First-principles data

| Crystal | Space group | System | observed | Functional | Remark | Result |
|---|---|---|---|---|---|---|
| CaAg2(O2)Br2 | C2/m | - | - | BSE on r²SCAN | - | linear dichroism of the O K edge 14.04 Mb; depth of the O K edge's first peak under the conduction band by the Bethe-Salpeter equation 2.0 eV |
| Ta2Nb4PtAl | Pmmm | (112) surface | - | DFT-r2SCAN | - | work function 4.05 eV |
| CaTm₅MgS₈ | P4₂/mmc, No. 131 | - | - | DFT-r2SCAN | - | width of the clear window above the lowest plasmon 0.33 eV; width of the hyperbolic range of photon energy 0.01 eV; chroma C* 28; lightness L* 40; redness a* 23; yellowness b* 15 |
| CoPdCu2 | P-6m2 | pair: Cu Pd | - | a learned potential, in random cells that it relaxed and DFT didn't | - | ordering energy by a learned potential, in cells that it relaxed and DFT didn't -41 meV per atom |
| AgTaO₃ | R3̄, No. 148 | - | AgTaO3 (R3c): volume = 12.10 Å³/atom (diffraction) | DFT-HSE06 | - | volume 13.8 Å³/atom |
| CaErSe₂ | P4/mmm, No. 123 | - | - | DFT-r2SCAN | - | energy of formation -2.11 eV/atom |
| Mg₅Al₆O₁₄ | P1̄, No. 2 | - | - | DFT-r2SCAN | - | energy of formation -3.17 eV/atom |
| In₃BO₃ | P6₃/m, No. 176 | - | - | DFT-HSE06 | - | calculated band gap 0.00 eV |
| Cu₂Pt₄SiB₂S₁₀ | P222₁, No. 17 | (121) facet | - | DFT-r2SCAN | may be polar | surface energy 0.78 J/m2 |
| Sc4InGe3O4 | P-4m2 | - | - | DFT-r2SCAN | - | density 4.90 g/cm³; energy above competing phases 125 meV/atom; cohesive energy 5.68 eV/atom; states at Fermi level 0.28 per eV per atom |
| NbTeI₃ | P2/c, No. 13 | (101̄) facet | - | r²SCAN+rVV10 | - | surface energy 0.24 J/m2 |
| SrPb₄SeS₄ | I4/m, No. 87 | - | - | r²SCAN+rVV10 | - | net moment 0.00 μB/atom |